Computed values

In the lab, undoped VMoO5 (P4/n) shows an optical gap of 0.9 eV (direct allowed extrapolation, lower of two edges, photoacoustic spectroscopy). According to TASK, In_{V} in VMoO5 (vanadyl molybdate) (space group P4/n) (1/4 substitution) has a calculated maximum gap around the Fermi energy of 1.453 eV and a calculated HOMO-LUMO energy gap ΔE_HL of 0.091 eV.
At the HSE06 hybrid DFT level, In_{Mn} in Cs2MnBr6 (space group Fm-3m) (1/4 substitution) (remark: doubtful: the moment doesn't fit the electron count, so bands are partly filled on this k-mesh) shows a calculated maximum gap around the Fermi energy of 1.710 eV, a calculated HOMO-LUMO energy gap ΔE_HL of 0.000 eV, a net μ_spin per cell of 9.55 μ_B and a maximum local spin moment of 3.576 μ_B.
At the HSE06+D3(BJ) level, H_{i}^{0} in BrCl (bromine chloride) (space group Cmcm) (32 atoms/cell) shows a calculated maximum gap around the Fermi energy of 1.403 eV, a calculated HOMO-LUMO energy gap ΔE_HL of 0.728 eV, a net μ_spin per cell of 1 μ_B and a maximum local spin moment of 0.242 μ_B.
According to HSE06 hybrid DFT, P substituting for O (3-fold site) in NaLa2C3O9F (space group P-6m2) (1 in 27) has a calculated maximum gap around the Fermi energy of 2.077 eV, a calculated HOMO-LUMO energy gap ΔE_HL of 1.991 eV, a net μ_spin per cell of 1 μ_B and a maximum local spin moment of 0.238 μ_B.
At the r2SCAN+D3(BJ)-ATM level, Se_{P} (site 2 of 5) in InAl4P5 (space group Cm) (Se doping level: 10%) shows a calculated maximum gap around the Fermi energy of 1.854 eV and a calculated HOMO-LUMO energy gap ΔE_HL of 0.000 eV.
According to HISS, Zn_{Mg} in MgPb2SnS4 (space group P-1) (1/4 substitution) (remark: doubtful: the cells may differ in a second way, such as a distortion that only some of them made, so their differences needn't come from the stated change) has a calculated maximum gap around the Fermi energy of 2.026 eV and a calculated HOMO-LUMO energy gap ΔE_HL of 2.026 eV.
In experiments on MoO3 (Pnma), the band gap is 2.8 eV (powder, diffuse reflectance). According to HSE06 hybrid DFT, MoO3 (molybdic oxide) (space group Pnna) has a calculated maximum gap around the Fermi energy of 3.068 eV and a calculated HOMO-LUMO energy gap ΔE_HL of 3.068 eV.
At the HSE06+D3(BJ) level, V_{O}^{0} in AgNCO (space group P21/m) (32 atoms/cell) shows a calculated maximum gap around the Fermi energy of 3.492 eV and a calculated HOMO-LUMO energy gap ΔE_HL of 3.492 eV.